Computed values

| crystal | symmetry | case | method | remark | result | observed |
|---|---|---|---|---|---|---|
| monoclinic LaRuCo2 | C2/m, No. 12 | - | HSE12 | doubtful | volume 19.8 Å³ per atom | - |
| CuNiGe3O8 | Cm | -0.75% biaxial strain in the (100) plane | r2SCAN+rVV10 | - | volume 10.1 Å³ per atom | - |
| orthorhombic Al5As3Sb2 | Imm2, No. 44 | - | r2SCAN | without LO-TO splitting | highest zone-center phonon 357 cm⁻¹ | - |
| MoN | Pm-3m | - | HSE06 | - | density of states within about 0.2 eV of the Fermi level 0.278 states/eV per atom | - |
| orthorhombic InAl3P3Sb | Pmm2, No. 25 | (001) biaxial strain, ε∥ = +3%, ε⊥ = 0 | LDA | without LO-TO splitting | highest zone-center phonon 396 cm⁻¹ | - |
| tetragonal BaCdAsH | P4/nmm, No. 129 | using the BaMgAsH cell parameters | PET-MAD-S 1.6 (machine-learned potential) | - | lowest optical phonon at the zone centre (negative if imaginary) 59.10 cm⁻¹ | - |
| trigonal Rb3ClBr2 | P-3m1, No. 164 | - | r2SCAN | - | electron effective mass 0.40 electron masses | - |
| Zr2PdSi2 | Immm | - | PET-OMat-S (machine-learned potential) | - | formation energy -0.95 eV per atom | - |
| tetragonal KAgC2 | P4/mmm, No. 123 | -0.75% (110) biaxial strain | PET-OMat-S (machine-learned potential) | without LO-TO splitting | highest zone-center phonon 1984 cm⁻¹ | unstrained KAgC2 (P4/mmm): highest zone-centre phonon 1963 cm⁻¹ (Raman) |
| orthorhombic W5Ag | Cmmm, No. 65 | +2% (001) biaxial strain | r2SCAN | - | lowest optical phonon at the zone centre (negative if imaginary) -69.91 cm⁻¹ | - |
| trigonal CuAu2BiIn | P3m1, No. 156 | - | rev-vdW-DF2 | doubtful: it includes the strain energy of another functional's geometry | formation energy 0.03 eV per atom | - |
| monoclinic Na2YBiO4 | P2/m, No. 10 | under 7.5 GPa pressure | PBEsol | - | lowest optical phonon at the zone centre (negative if imaginary) 76.24 cm⁻¹; mean electronic relative permittivity 4.586; long-wavelength refractive index (mean over directions) 2.142 | - |